Calculated properties

DFT-r2SCAN predicts that a neutral ruthenium-site vacancy (V(Ru)) in Ru₄Ir₅ (I4/mmm) (supercell of 27 atoms) has a mean outward shift of the defect site's first shell of neighbours of 0.020 Å and a largest shift of a host atom of 0.033 Å.

vdW-DF-cx predicts that PtBi₂(100) surface (Pnnm) (film 11.2 angstroms in thickness) (remark: doubtful: it includes the strain energy of another functional's geometry) has a surface energy of 1.3 J/m2.

DFT-PBEsol gives Ta2ReMn (Pmma) a transverse speed of sound in a polycrystal of 2.835 km/s and an elastic Debye temperature of 382.1 K.

DFT-PBEsol predicts that Mn3Ge (Pm-3m) has a density of states within about 0.2 eV of the Fermi level of 1.125 states/eV per atom, a mean Fermi velocity of 1.857 10⁵ m/s, a spin polarisation near the Fermi level of 63.16 % and a largest spin moment on one atom of 1.688 μB. As measured, Mn3Ge (hexagonal, breathing kagome, P63/mmc) has an ordered moment of 2.2 μB (for Mn, 10 K, polarized neutron diffraction).